DFT results

crystal; space group; case; functional; mean atomic volume [Å^3/atom]; measured
FeV2Ge; Ama2, no. 40; -; r2SCAN; 13; -
MnCo7; P-6m2; -; r2SCAN; 11; -
Hf4InN2; Cmcm; -; r2SCAN; 16; -
SiS; Cmc2_1, no. 36; -; r2SCAN+rVV10; 22; -
Y4PbTe3; I4/mmm, no. 139; -; r2SCAN+rVV10; 29; -
TlBiS2; R-3m; -; HSE06; 27; volume 26.59 Å³/atom (295 K, diffraction)
CdMg2O3; Immm, no. 71; -; HSE06; 11; -
AgNd2Se; Cmcm, no. 63; -; r2SCAN+rVV10; 27; -
Sc3FeO6; R-3, no. 148; -; r2SCAN; 11; -
LiRu2B2; Cmmm; -; r2SCAN; 10; -
ordered AgIn0.125Al0.875S2; I-4, no. 82; -; r2SCAN; 22; -
Pd3YS4; Pm-3n, no. 223; -; r2SCAN; 19; -
SnMg3SrN4; Cm, no. 8; -; HSE06; 14; -
AlZnPt2; Fm-3m, no. 225; -; r2SCAN; 14; -
Lu2Ge2O7; C2/m, no. 12; -; r2SCAN; 14; Lu2Ge2O7 (P41212): volume 12.43 Å³/atom (diffraction)
In3Te2; P-3m1, no. 164; -; r2SCAN; 33; -
Be3ZnTe4; P-43m, no. 215; -; HSE06; 24; -
ordered ZnTe0.5S0.5; I-42d, no. 122; -; r2SCAN+rVV10; 23; -
Hf2CdN; P63/mmc; -; r2SCAN; 17; -
SnZn12Mg3Se16; Cm, no. 8; spin-paired calculation; r2SCANh; 24; -
Y2CaO4; Pnma, no. 62; -; r2SCAN; 14; -
Pb2Sn2SbP2; R-3m; -; r2SCAN+rVV10; 26; -
Sc22Ge20B; I4mm, no. 107; spin-paired calculation; r2SCAN; 19; -
cubic antiperovskite BiSr3N; -; -; r2SCANh; 28; -